Calculations on an ultrathin sheet of SnSb2Te4 (under an in-plane biaxial strain of +2.4%) with PET-OMAD-S (machine-learned potential) (remark: without LO-TO splitting) yield a highest-frequency Γ mode without LO–TO splitting of 154 1/cm.
With rVV10, we obtain for ZrS3 (P21/m, #11) ((001) plane strained biaxially by -2%) (remark: without LO-TO splitting) a highest-frequency Γ mode without LO–TO splitting of 496 1/cm. Experiment gives unstrained ZrS3 (monoclinic ZrS3 type, P21/m) a highest zone-centre phonon of 527 cm⁻¹ (Raman spectroscopy).
Calculations on TaScO4 (P-1, #2) with SevenNet-l3i5 (machine-learned potential) (remark: without LO-TO splitting) yield a highest-frequency Γ mode without LO–TO splitting of 768 1/cm.
Calculations on WSnO5 (I4mm, #107) with MACE-MPA-0 (machine-learned potential) (remark: without LO-TO splitting) yield a highest-frequency Γ mode without LO–TO splitting of 929 1/cm.
Calculations on Bi2Sb2Se3Te3 (Cm, #8) with PET-OMat-S+D3(BJ) (machine-learned potential) (remark: without LO-TO splitting) yield a highest-frequency Γ mode without LO–TO splitting of 176 1/cm.
With DFT-LDA, we obtain for Al2NP (R3m, #160) (remark: without LO-TO splitting) a highest-frequency Γ mode without LO–TO splitting of 657 1/cm.
Calculations on MgSnSe2 (R-3m, #166) with PET-OMat-S (machine-learned potential) (remark: without LO-TO splitting) yield a highest-frequency Γ mode without LO–TO splitting of 220 1/cm.
Calculations on CaNaAsO4 (Pnma, #62) (+4.5% (001) biaxial strain, out-of-plane dimension fixed) with GGA-PBE (remark: without LO-TO splitting) yield a highest-frequency Γ mode without LO–TO splitting of 803 1/cm.